Simulation summary

| Compound | Symmetry | Functional | Result | lab value |
|---|---|---|---|---|
| Rb2NpBr4Cl2 | C2/m | r2SCAN+rVV10 | me* (DOS) 7.8 m_e; conduction band effective density of states Nc at room temperature 5.5e+20 per cm³; energy separation to the next conduction band of the same spin 0.00 eV; separation between the spin-up and spin-down conduction band minima 0.60 eV; valence-band hole effective mass 4.7 m_e; density of states effective mass of holes 3.9 m_e | - |
| NiAs-type CrTe | - | DFT-r2SCAN | bulk modulus B0 65 GPa | bulk modulus 45.2 GPa |
| Ca3Ni8Sn | R3m | DFT-r2SCAN | mean atomic volume 15 Å3/atom | - |
| TlSe-type TlInSe2 | - | r2SCAN+rVV10 shifted to the HSE06 gap | long-wavelength refractive index 2.93; optical dielectric constant 8.58; n(589 nm) 3.39; long-wavelength Δn 0.115; birefringence value (Δn) at λ = 589 nm 0.005; absorption threshold for vertical transitions at α = 1 μm⁻¹ 2.26 eV | refractive index 3.26 (at 1150 nm, along c, Sellmeier fit to earlier ellipsometry data) |